Simulation summary

cubic La1 O6 Rb2 Re1 (space group Fm-3m, No. 225) / DFT (PBE) / volume: 16.2 Å³/atom
monoclinic Ca2 Ru1 Si2 (space group C2/m, No. 12) / DFT (r2SCAN) / volume: 20.8 Å³/atom
LaVN2 (space group P4/nmm) / DFT (PBE) / volume: 13.7 Å³/atom
tetragonal caesium tetrafluoroargentate(III) (CsAgF4) (space group I4/mcm, No. 140) / DFT (r2SCAN) / volume: 20.7 Å³/atom
trigonal Cu1 Se2 Y1 (space group P3m1, No. 156) / DFT (r2SCAN) / volume: 23.1 Å³/atom
KBaAs (space group P63/mmc) / r2SCAN+rVV10 / volume: 33.3 Å³/atom
monoclinic ordered Hg2Br0.75Cl0.25 (space group Cm, No. 8) / r2SCAN+D3 / volume: 27.7 Å³/atom
monoclinic calcium perchlorate (Ca(ClO4)2) (space group C2/m, No. 12) / DFT (r2SCAN) / volume: 15.1 Å³/atom; vs experimental value: Ca(ClO4)2 (Pbca): volume 13.46 Å³/atom (295 K, diffraction)
cubic Al1 Cu1 Gd2 (space group Fm-3m, No. 225) / DFT (PBE) / volume: 23.3 Å³/atom
monoclinic B2 F7 K1 (space group C2, No. 5) / DFT (PBE) / volume: 19.9 Å³/atom
RuCuZn2 (space group Fm-3m) / DFT (r2SCAN) / volume: 12.9 Å³/atom
TiO2 (space group C2/m), no spin / r2SCAN+U+rVV10 / volume: 10.9 Å³/atom; vs experimental value: TiO2 (P42/mnm): volume 10.41 Å³/atom (diffraction)
Rb5Au3O2 (space group Pbam) / DFT (PBE) / volume: 31.8 Å³/atom; vs experimental value: volume 29.92 Å³/atom (diffraction)
monoclinic Cs1 Fe1 Ge1 O4 (space group Cm, No. 8) / DFT (PBE) / volume: 20.1 Å³/atom
trigonal Na2 O2 Ti1 (space group P-3m1, No. 164) / DFT (r2SCAN) / volume: 13.9 Å³/atom
orthorhombic Ag1 F3 Fe1 (space group Cmcm, No. 63) / r2SCAN+U / volume: 12.7 Å³/atom